Simulation summary

According to DFT (r2SCAN), KBiSe2 in R-3m has a calculated band gap E_g of 1.46 eV. Measurements on it find a band gap of 1.09 eV (powder, diffuse reflectance).
At the HSEsol level, SnP2S6 in R3 shows a calculated band gap E_g of 2.23 eV. Experimentally, it has a band gap of 2.3 eV (layered rhombohedral R3, single crystal, UV-Vis-NIR transmission).
According to HSE06 with spin-orbit coupling, Y3Sc2Al3O12 garnet (structure relaxed at the r²SCAN level) has a calculated band gap E_g of 6.11 eV. Experimentally, it has a band gap of 6.0 eV (garnet, 298 K).
At the B3LYP level, cubic Cs2SnBr6 (at the r2SCAN+rVV10 geometry) shows a calculated band gap E_g of 2.61 eV.
According to PBE+D3, Ca3Ga3TaSi2O14 in P321 has a calculated band gap E_g of 4.05 eV.
According to HISS, ZrSeS in P3m1 (at the r2SCAN+rVV10 geometry) has a calculated band gap E_g of 1.67 eV. In experiments on ZrSeS (P-3m1), the band gap is 1.46 eV (single crystal, n-type, approximate).
At the hybrid DFT (HSE06) level, spinel Ag2WO4 shows a calculated band gap E_g of 3.37 eV. In the lab, Ag2WO4 (Fd-3m) shows a band gap of 3.21 eV (powder, diffuse reflectance).
According to r²SCANh, filled skutterudite EuOs4Sb12 has a calculated band gap E_g of 0.39 eV.
According to CAM-B3LYP, Tl6SeI4 in P4/mnc (at the r2SCAN+rVV10 geometry) has a calculated band gap E_g of 4.24 eV. Experiment gives Tl6SeI4 (P4/mnc) a band gap of 1.86 eV (single crystal, indirect).
According to r²SCANh, orthorhombic LaInO3 in Pnma has a calculated band gap E_g of 4.33 eV.
According to vdW-DF-cx, InI in Cmcm has a calculated band gap E_g of 1.07 eV.
At the vdW-DF2 level, TlBiTe2 in R-3m shows a calculated band gap E_g of 0.50 eV.
At the HLE17 level, zinc-blende HgSe in F-43m (on the r2SCAN+rVV10 structure) shows a calculated band gap E_g of 0.00 eV. As measured, it has a band gap of 0.0 eV (zero-gap material).
According to RPBE, orthorhombic Cd2SnO4 has a calculated band gap E_g of 0.41 eV.
At the hybrid DFT (HSE06) level, LiSrBO3 in P21/c shows a calculated band gap E_g of 6.18 eV. As measured, LiSrBO3 (P21/c) has an optical gap of 5.81 eV (powder, sol-gel phosphor host, Gd-doped samples studied, diffuse reflectance).
At the HSE06 with spin-orbit coupling level, ZrGeTe4 in Cmc21 (at the r2SCAN+rVV10 geometry) shows a calculated band gap E_g of 0.63 eV. Experiment gives ZrGeTe4 (Cmc21) an optical gap of 0.5 eV (roughly, an indirect gap, at room temperature, from a Tauc plot, on bulk flakes).
At the B3LYP level, SnF4 in I4/mmm shows a calculated band gap E_g of 5.71 eV.
At the vdW-DF2 level, marcasite-type RuP2 in Pnnm shows a calculated band gap E_g of 0.47 eV. Measurements on it find a band gap of 0.8 eV (298 K, handbook value).
At the hybrid DFT (HSE06) level, LuFe2O4 in R-3m shows a calculated band gap E_g of 1.33 eV. In experiments on it, the band gap is 0.5 eV (optical spectroscopy).
At the G0W0@PBE level, CsLaP4O12 in P21 (structure relaxed at the r²SCAN level) shows a calculated band gap E_g of 8.74 eV.
At the QSGW with the vertex level, defect chalcopyrite HgIn2Se4 (at the r2SCAN+rVV10 geometry) shows a calculated band gap E_g of 1.79 eV. Measurements on it find a band gap of 1.58 eV (experimental column of Table 2).
According to HSE06+D3, EuCdGeS4 in Ama2 has a calculated band gap E_g of 2.05 eV. As measured, it has a band gap of 2.5 eV.
At the G0W0@HSE06 level, Pb4(BO3)2(SO4) in P21/c (structure relaxed at the r²SCAN level) shows a calculated band gap E_g of 5.36 eV. Experiment gives it a band gap of 4.03 eV (monoclinic).
At the HSEsol level, α-Na2B4O7 shows a calculated band gap E_g of 6.41 eV.
At the DFT-PBE level, gamma-Bi2WO6 shows a calculated band gap E_g of 2.37 eV.
At the G0W0@PBE level, perite (PbBiO2Cl) (structure relaxed at the r²SCAN level) shows a calculated band gap E_g of 3.26 eV. Measurements on it find an optical gap of 2.45 eV (at an unstated temperature, by diffuse reflectance, on a powder).
At the OFR2 level, orthorhombic SiP in Cmc21 shows a calculated band gap E_g of 1.42 eV. When it is measured, the band gap is 1.71 eV.
At the r²SCAN with spin-orbit coupling level, 1:2 ordered perovskite Ba3MgTa2O9 (structure relaxed at the r²SCAN level) shows a calculated band gap E_g of 3.80 eV.
At the G0W0@r²SCAN level, Sr2ZnSn2OS6 in P-421m (structure relaxed at the r²SCAN level) shows a calculated band gap E_g of 3.78 eV. As measured, it has a band gap of 3.52 eV.
At the r²SCANh level, willemite-type Zn2GeO4 (structure relaxed at the r²SCAN level) shows a calculated band gap E_g of 3.68 eV. Experimentally, it has a band gap of 4.68 eV.
According to hybrid DFT (HSE06), danburite (CaSi2B2O8) has a calculated band gap E_g of 7.65 eV.
At the QSGW level, β-GaS in P63/mmc (at the r2SCAN+rVV10 geometry) shows a calculated band gap E_g of 3.34 eV. In experiments on GaS (P63/mmc), the band gap is 2.4 eV (approximate).